{"compound": "Ca2Co2O5", "space_group": "Pnma", "method": "r2SCAN+U", "volume [Å^3/atom]": 11.9, "experiment": "Ca2Co2O5 (Pbcm): volume = 12.01 Å³/atom (300 K, diffraction)"}
{"compound": "Cs3LaThSnS6", "space_group": "P6322", "method": "r2SCAN+rVV10", "volume [Å^3/atom]": 31.4}
{"compound": "Ti2CuGa5", "space_group": "P4/mmm", "method": "r²SCAN", "volume [Å^3/atom]": 14.7}
{"compound": "NaSnTe", "space_group": "No. 164", "method": "r2SCAN+rVV10", "volume [Å^3/atom]": 36.7}
{"compound": "RhS6Sc3", "space_group": "No. 146", "method": "r2SCAN+rVV10", "volume [Å^3/atom]": 19.7}
{"compound": "CaGa2Li2Rh2", "space_group": "No. 166", "method": "r2SCAN+rVV10", "volume [Å^3/atom]": 17.1}
{"compound": "Si2B2O7", "space_group": "P21/c", "method": "r²SCAN", "volume [Å^3/atom]": 7.4}
{"compound": "Ge6Hf10N", "space_group": "No. 162", "system": "no spin", "method": "r²SCAN", "volume [Å^3/atom]": 17.6}
{"compound": "Zr2AlC MAX phase", "space_group": "P63/mmc", "method": "r²SCAN", "volume [Å^3/atom]": 17.4}
{"compound": "O4SiV2", "space_group": "No. 227", "method": "r2SCAN+U", "volume [Å^3/atom]": 10.0}
{"compound": "As4Li3O12", "space_group": "No. 2", "method": "r2SCAN+rVV10", "volume [Å^3/atom]": 9.6}
{"compound": "H3NaO6Sn2", "space_group": "No. 8", "method": "r2SCAN+rVV10", "volume [Å^3/atom]": 10.6}
{"compound": "In8Al4SbAs11", "space_group": "Pm", "method": "r2SCAN+rVV10", "volume [Å^3/atom]": 26.6}
{"compound": "Hf5Pb2C3", "space_group": "I4/mmm", "method": "r²SCAN", "volume [Å^3/atom]": 18.0}
{"compound": "Br4Cl2Na2Th", "space_group": "No. 136", "method": "r2SCAN+rVV10", "volume [Å^3/atom]": 31.7}
{"compound": "BeW2N4", "space_group": "R-3m", "method": "r2SCAN+rVV10", "volume [Å^3/atom]": 9.7}